Simulation summary

formula; symmetry; functional; result; experiment
tetragonal FePt3; I4/mmm, #139; r2SCAN; volume 14.7 Å³/atom; FePt3 (Pm-3m): volume = 14.42 Å³/atom (diffraction)
tetragonal AgFeBr4; P-42c, #112; r2SCAN+U+rVV10; formation energy -0.53 eV/atom; -
hexagonal SrAlSi; P-6m2, #187; anisotropic Eliashberg theory in PBEsol; superconducting temperature by anisotropic Eliashberg theory 4.8 K; SrAlSi (phase not stated): superconducting temperature = 5.1 K
trigonal CsNaMn4P4; P-3m1, #164; r2SCAN; "density 3.84 g/cm³; energy above competing phases 81 meV/atom; cohesive energy 3.41 eV/atom; states at Fermi level 0.30 per eV per atom"; -
tetragonal KMgAs; P4/nmm, #129; r2SCAN; formation energy -0.85 eV/atom; -
cubic LiCa2Zn; Fm-3m, #225; r2SCAN with the coupling to phonons; Sommerfeld coefficient γ in r2SCAN 11.46 mJ/(mol K²); -
cubic HgIBr; P2_13, #198; r2SCAN+D4; "density 5.73 g/cm³; energy above competing phases 47 meV/atom"; -
2H-CdI2; P-3m1; HSE06; calculated least direct gap 3.65 eV; CdI2 (P63mc): smallest direct gap = 3.8 eV (at an unstated temperature, by optical reflectivity, on a single crystal)
tetragonal Be3Mn4As2Te4; P-4m2, #115; r2SCAN+rVV10; magnetic moment 0.00 μB/atom; -
tetragonal Li2CrF6; P4_2/mnm, #136; r2SCAN; magnetic moment 0.22 μB/atom; -
orthorhombic K2P4O11; Pba2, #32; r2SCAN; volume 15.4 Å³/atom; -
rhombohedral Cu2SnS4; R-3m, #166; r2SCAN; formation energy -0.37 eV/atom; -
tetragonal NaMn2SbTe; I4_1md, #109; r2SCAN+rVV10; calculated band gap 0.68 eV; -
orthorhombic NaMnFeO3; C222, #21; r2SCAN+U; "density 3.82 g/cm³; energy above competing phases 44 meV/atom"; -
trigonal MgAlV3N5; P3m1, #156; r2SCAN; volume 8.6 Å³/atom; -
orthorhombic K2NiO3; Pnma, #62; r2SCAN+U; calculated least direct gap 2.08 eV; -
hexagonal ScVC2; P-6m2, #187; r2SCAN; "density 4.67 g/cm³; cohesive energy 6.61 eV/atom; states at Fermi level 0.37 per eV per atom"; -
orthorhombic CaB2O2F4; Fdd2, #43; PBE; volume 11.2 Å³/atom; -
Li3Fe2O5; C2/m; r2SCAN+U; "density 4.06 g/cm³; energy above competing phases 20 meV/atom"; -
monoclinic LiFe3V2O8; C2/m, #12; r2SCAN+U; formation energy -2.08 eV/atom; -
monoclinic CsNbBr6; C2/c, #15; r2SCAN+rVV10; "density 4.51 g/cm³; energy above competing phases -58 meV/atom; cohesive energy 3.38 eV/atom"; -
La3Co2Sn7; Cmmm; PBE; "density 7.56 g/cm³; energy above competing phases -24 meV/atom; cohesive energy 4.31 eV/atom; states at Fermi level 0.71 per eV per atom"; -
orthorhombic Zr8FeIr3; C222, #21; r2SCAN; "largest atomic moment 1.74 μB; magnetisation 0.00 T; size of the spin polarisation at Fermi level 0.0 %; lead of parallel spins over the best other order -19 meV per magnetic atom"; -
tetragonal MgMn3Te4; I-42m, #121; r2SCAN+rVV10; "largest atomic moment 4.32 μB; magnetisation 0.00 T; lead of parallel spins over the best other order -224.1 meV per magnetic atom"; -